Computed values

## orthorhombic TiGeSi (space group Fdd2, orthorhombic)
PET-OMAD-S (machine-learned potential) results
V/N: 14.6 Å³ per atom

## trigonal TiGeSi2C2Sn2 (space group P3m1, trigonal)
PBE results
V/N: 18.9 Å³ per atom

## SiGe7 (space group P-43m)
PBE results
V/N: 23.4 Å³ per atom

## orthorhombic intermetallic PdNi3 (space group Pmmm, orthorhombic)
SevenNet-0 (machine-learned potential) results
V/N: 12.1 Å³ per atom

## tetragonal ThGeO4 (space group I41/amd, tetragonal)
PBEsol results
V/N: 14.3 Å³ per atom
observed: volume 14.24 Å³/atom (diffraction)

## monoclinic PbGeBr2I2 (space group P2/m, monoclinic)
rVV10 results
V/N: 36.0 Å³ per atom

## TaNb2CN2 (space group Immm)
LDA results
V/N: 10.5 Å³ per atom

## tetragonal ZrOS (space group P4/nmm)
r²SCAN+D3(BJ)-ATM results
V/N: 13.7 Å³ per atom
observed: ZrOS (P213): volume 15.40 Å³/atom (diffraction)

## vacancy-ordered double perovskite Rb2SnCl6
SevenNet-0 (machine-learned potential) results
V/N: 31.9 Å³ per atom
observed: volume 28.94 Å³/atom (diffraction)

## tetragonal TaSiAs (space group P4/nmm, tetragonal)
PET-OMat-S (machine-learned potential) results
V/N: 16.3 Å³ per atom
observed: volume 16.03 Å³/atom (diffraction)

## tetragonal Cd2SeS (space group P-4m2, tetragonal)
PBEsol results
V/N: 26.5 Å³ per atom

## rhombohedral Pb4SnSe5 (lead tin selenide) (space group R-3m, rhombohedral)
PBEsol results
V/N: 27.9 Å³ per atom